Simulation summary

orthorhombic thallium monobromide by HSE06 => computed least direct gap 2.69 eV [experimental value: TlBr (CsCl structure, Pm-3m): smallest direct gap 3.02 eV (4.2 K, X6+ to X6-)]
hexagonal ordered GaTe<sub>0.5</sub>Se<sub>0.5</sub> (P6<sub>3</sub>mc) by r2SCAN+rVV10 => net magnetic moment 0.00 μB per atom
orthorhombic Na<sub>4</sub>B<sub>3</sub>C<sub>21</sub> (Amm2) by r2SCAN => shear modulus 88 GPa, Young's modulus 216 GPa
orthorhombic KGd<sub>2</sub>ONI<sub>2</sub> (Cmme) by r2SCAN+rVV10 => net magnetic moment 0.00 μB per atom
Ba4Mn4SbO3(PO4)(P2O7)3 (P1) by r2SCAN+U => volume 13.5 Å³ per atom
orthorhombic ZnGaOF<sub>3</sub> (Pmn2<sub>1</sub>) by r2SCAN+rVV10 => shear modulus 48 GPa, Young's modulus 129 GPa
rhombohedral TiGe<sub>3</sub>O<sub>6</sub> (R3), pH: 7 by a Pourbaix diagram (r2SCAN, with tabulated energies of ions and oxides) => driving force to decompose in water at pH 7 and 1.23 V 0.65 eV per atom, share of its atoms other than O and H that dissolve or leave as gas at pH 7 and 1.23 V 75 %, volume of the solids with oxygen that it turns into at pH 7 and 1.23 V, over its own 0.2
VFeB6 (P63/mmc) by r2SCAN => bulk modulus 205 GPa